Computed values

DFT (r2SCAN) predicts that FeScB2O6 [R-3] (remark: not the ground state) has a magnetic moment of 0.50 μB per atom.
hybrid DFT (HSE06) gives MgHg2S3 [Cc] (+2.4% uniaxial strain along [010]) (remark: without LO-TO splitting) a highest zone-center phonon of 336 cm⁻¹.
hybrid DFT (HSE06) gives Pb4Se2STe [Cm] a formation energy of -0.55 eV per atom.
rSCAN predicts that Cs2Ag2HfS4 [C222] has an electron effective mass of 0.38 electron masses.
PET-OMat-S (machine-learned potential) gives Al2LaInSi [I4mm] (remark: doubtful: it relaxed to a cell whose proportions differ from the given one's by over 8%) a formation energy of -0.29 eV per atom.
DFT (r2SCAN) gives LaRh2Si2P [I4/mmm] a density of states within about 0.2 eV of the Fermi level of 0.429 states/eV per atom.
HSE06+D3 predicts that orthorhombic Sb2Se3 [Pnma] (-1% uniaxial strain along [001]) (remark: without LO-TO splitting) has a highest zone-center phonon of 240 cm⁻¹. In the lab, unstrained Sb2Se3 (orthorhombic Pbnm, Pnma) shows a highest zone-centre phonon of 213.3 cm⁻¹ (single crystal, Raman spectroscopy).
evGW@r²SCAN gives AlIn4PAs4 [Imm2] (at 1.5 GPa) a calculated band gap of 1.15 eV.
DFT (r2SCAN) predicts that AlGa3B3N7 [R3m] (at 8 GPa) has a volume of 8.6 Å³ per atom.
DFT (PBEsol) gives Al3As2Sb [I-4m2] an elastic constant C13 of 49.15 GPa, an elastic constant C33 of 95.06 GPa, an elastic constant C44 of 44.62 GPa, a Poisson's ratio (Hill average) of 0.272, a Vickers hardness (empirical estimate) of 5.277 GPa and a longitudinal speed of sound in a polycrystal of 5.341 km/s.
r²SCAN+D3(BJ) predicts that SnInAlSrO6 [R3] (-1% biaxial strain in the (11-20) plane) has a mean electronic relative permittivity of 3.214 and a long-wavelength refractive index (mean over directions) of 1.793.
DFT (r2SCAN) gives NiMg [P4/mmm] a density of states within about 0.2 eV of the Fermi level of 0.367 states/eV per atom and a mean Fermi velocity of 5.869 10⁵ m/s.
DFT (PBEsol) gives In2Al2N3P [P3m1] a formation energy of -0.45 eV per atom.
PBEsol+DMFT gives NiCo3 [Pm-3m] a calculated band gap of 0.00 eV.
HLE17 gives Ga2AgPSe2 [I-4m2] (remark: doubtful) a hole mass (harmonic mean over directions) of 0.354 m_e.
HSEsol predicts that Hf2N2S [P-3m1] (at 2 GPa) has a calculated smallest direct gap of 2.899 eV.